Crystal, Symmetry, System, Functional, Remark, Result, expt.
Y3LuAl4, Im-3m, -, r2SCAN+SOC, -, D(E) averaged from about 0.4 eV below to about 0.4 eV above EF 0.392 states/eV per atom; mixing energy relative to YAl and LuAl in the Pm-3m structure 7.348 meV per atom, -
Fe9Al2Zn, P-3m1, -, r2SCAN+rVV10, -, D(E) averaged from about 0.4 eV below to about 0.4 eV above EF 0.505 states/eV per atom; spin polarization around the Fermi energy -57.94 %; largest on-site spin moment 2.635 μB; mixing energy relative to Fe3Zn and Fe3Al in the Pm-3m structure -2.266 meV per atom, -
SmNi2P2, Fmmm, -, DFT (r2SCAN), -, D(E) averaged from about 0.4 eV below to about 0.4 eV above EF 0.887 states/eV per atom; largest on-site spin moment 5.224 μB, -
monoclinic Au4Ag, C2/m, -, r2SCAN+rVV10+SOC, -, D(E) averaged from about 0.4 eV below to about 0.4 eV above EF 0.256 states/eV per atom, -
tetragonal Y4Ti4Si3Ge, I4mm, -, hybrid DFT (HSE06), -, D(E) averaged from about 0.4 eV below to about 0.4 eV above EF 0.687 states/eV per atom, -
monoclinic MnSnNi10, C2/m, -, optB86b-vdW, -, D(E) averaged from about 0.4 eV below to about 0.4 eV above EF 1.262 states/eV per atom; spin polarization around the Fermi energy -26.22 %; largest on-site spin moment 3.257 μB, -
orthorhombic AlCoRhNi, Pmmm, -, optB88-vdW, -, D(E) averaged from about 0.4 eV below to about 0.4 eV above EF 1.310 states/eV per atom; spin polarization around the Fermi energy -33.52 %; largest on-site spin moment 1.186 μB, -
tetragonal Sc2NiZn, P4/mmm, -, DFT-PBEsol, -, D(E) averaged from about 0.4 eV below to about 0.4 eV above EF 0.710 states/eV per atom; Γ-point frequency of the computational cell's topmost phonon branch 251.1 cm-1, -
tetragonal La2YAlN, P4/mmm, -, DFT (r2SCAN), -, D(E) averaged from about 0.4 eV below to about 0.4 eV above EF 0.482 states/eV per atom; modulus of rigidity (Hill average) 50.38 GPa; Hill Young's modulus EH 123.7 GPa; Γ-point frequency of the computational cell's topmost phonon branch 345.0 cm-1; Poisson's ratio (Hill) 0.227; isotropic aggregate VP 5.132 km s⁻¹, -
Hf2ZrTi3N6, C2/m, -, rev-vdW-DF2, -, D(E) averaged from about 0.4 eV below to about 0.4 eV above EF 0.394 states/eV per atom, -
monoclinic Ti7MnGe4, C2/m, -, DFT-PBEsol, -, D(E) averaged from about 0.4 eV below to about 0.4 eV above EF 0.726 states/eV per atom; modulus of rigidity (Hill average) 73.13 GPa; Hill Young's modulus EH 188.4 GPa; Γ-point frequency of the computational cell's topmost phonon branch 364.2 cm-1; Poisson's ratio (Hill) 0.288; isotropic aggregate VP 6.279 km s⁻¹, -
orthorhombic SrCoIn2, Cmcm, -, DFT-PBEsol, -, D(E) averaged from about 0.4 eV below to about 0.4 eV above EF 0.914 states/eV per atom; modulus of rigidity (Hill average) 29.31 GPa; Hill Young's modulus EH 74.19 GPa; Γ-point frequency of the computational cell's topmost phonon branch 181.2 cm-1; Poisson's ratio (Hill) 0.266; isotropic aggregate VP 3.640 km s⁻¹, -
monoclinic Ca2Pd2Ru2Si3Ge, C2, -, DFT (r2SCAN), -, D(E) averaged from about 0.4 eV below to about 0.4 eV above EF 0.374 states/eV per atom; Γ-point frequency of the computational cell's topmost phonon branch 380.3 cm-1; mixing energy relative to CaPdRuGe2 and CaPdRuSi2 in the I-4m2 structure -1.332 meV per atom, -
Au4In7Sn, P-43m, -, DFT-PBEsol, doubtful, D(E) averaged from about 0.4 eV below to about 0.4 eV above EF 0.328 states/eV per atom, -
AlB2-type zirconium boride, -, -, DFT (LDA), -, D(E) averaged from about 0.4 eV below to about 0.4 eV above EF 0.102 states/eV per atom, -
orthorhombic HfZr2Ag, Cmmm, -, optB86b-vdW, -, D(E) averaged from about 0.4 eV below to about 0.4 eV above EF 0.870 states/eV per atom, -
SrNi2Zn2, Fmmm, -, AM05, -, D(E) averaged from about 0.4 eV below to about 0.4 eV above EF 0.510 states/eV per atom, -
spinel MgV2O4, -, -1.6% [001] uniaxial strain, DFT (r2SCAN), not the ground state, "D(E) averaged from about 0.4 eV below to about 0.4 eV above EF 0.487 states/eV per atom; spin polarization around the Fermi energy 99.66 %; largest on-site spin moment 1.646 μB; strain energy 0.094 meV per atom; σ (uniaxial, tension positive) 0.121 GPa", "MgV2O4 (Fd-3m): ordered moment = 0.47 μB (for V, the component along c, at a low temperature, by neutron diffraction, on a single crystal)"
Co4Ni4AsP3, I4mm, at 5 GPa, hybrid DFT (HSE06), -, D(E) averaged from about 0.4 eV below to about 0.4 eV above EF 0.188 states/eV per atom, -
tetragonal Co3CuAl2, P4mm, -, DFT (LDA), -, D(E) averaged from about 0.4 eV below to about 0.4 eV above EF 0.871 states/eV per atom; spin polarization around the Fermi energy -33.11 %; largest on-site spin moment 1.300 μB, -
orthorhombic BaCu2VS4, I222, -, WC, -, D(E) averaged from about 0.4 eV below to about 0.4 eV above EF 0.309 states/eV per atom; spin polarization around the Fermi energy 96.21 %; largest on-site spin moment 1.087 μB, -
orthorhombic Pd3Pt3Cu2, Immm, -, AM05, -, D(E) averaged from about 0.4 eV below to about 0.4 eV above EF 1.259 states/eV per atom, -
cubic RbNbF3, Pm-3m, keeping the RbVF3 lattice, DFT (r2SCAN), "doubtful: a missing or small moment may come from starting with too little spin, or none", D(E) averaged from about 0.4 eV below to about 0.4 eV above EF 0.825 states/eV per atom, -
monoclinic Hf2TaNbS4Se4, C2/m, -, HSE06+D3(BJ), -, D(E) averaged from about 0.4 eV below to about 0.4 eV above EF 0.311 states/eV per atom, -
Cr, Im-3m, -, DFT-PBEsol, -, D(E) averaged from about 0.4 eV below to about 0.4 eV above EF 0.764 states/eV per atom; modulus of rigidity (Hill average) 135.8 GPa; Hill Young's modulus EH 351.5 GPa; C11 548.8 GPa; C12 153.4 GPa; C44 105.2 GPa, "shear modulus = 115.3 GPa (bcc), Young's modulus = 289 GPa (293 K), C11 = 350 GPa (bcc, single crystal, 298 K), C12 = 70.2 GPa (bcc, 300 K), C44 = 100.8 GPa (single crystal, 300 K)"
monoclinic NaLiScMnSe4, P2/m, -, r2SCAN+rVV10, -, D(E) averaged from about 0.4 eV below to about 0.4 eV above EF 0.238 states/eV per atom; spin polarization around the Fermi energy 89.44 %; largest on-site spin moment 4.069 μB, -
V5Ru3, Cmmm, -, hybrid DFT (HSE06), -, D(E) averaged from about 0.4 eV below to about 0.4 eV above EF 0.584 states/eV per atom, -
MgCdGe2Bi3As, P1, -, DFT (r2SCAN), -, D(E) averaged from about 0.4 eV below to about 0.4 eV above EF 0.079 states/eV per atom, -
tetragonal Zr2Ti3MoC6, P4/mmm, -, DFT (LDA), -, D(E) averaged from about 0.4 eV below to about 0.4 eV above EF 0.339 states/eV per atom, -
La3Y2LuSb3Bi3, Cm, -, vdW-DF-cx, -, D(E) averaged from about 0.4 eV below to about 0.4 eV above EF 0.182 states/eV per atom, -
orthorhombic VPd2Cd, Cmmm, -, DFT-PBEsol, -, D(E) averaged from about 0.4 eV below to about 0.4 eV above EF 0.748 states/eV per atom; Γ-point frequency of the computational cell's topmost phonon branch 276.6 cm-1, -
tetragonal CuAl5, I4/mcm, -, DFT-PBEsol, -, D(E) averaged from about 0.4 eV below to about 0.4 eV above EF 0.345 states/eV per atom; modulus of rigidity (Hill average) 39.13 GPa; Hill Young's modulus EH 102.3 GPa; C11 139.3 GPa; C12 52.16 GPa; C13 63.10 GPa, -